Calculated properties

When rutile WO2 [P42/mnm] is calculated with PBE, the volume is 11.2 Å³/atom. Experiment gives WO2 (P21/c) a volume of 11.09 Å³/atom (diffraction).
When orthorhombic Re2AlB2 [Cmmm] is calculated with LDA, the volume is 10.4 Å³/atom.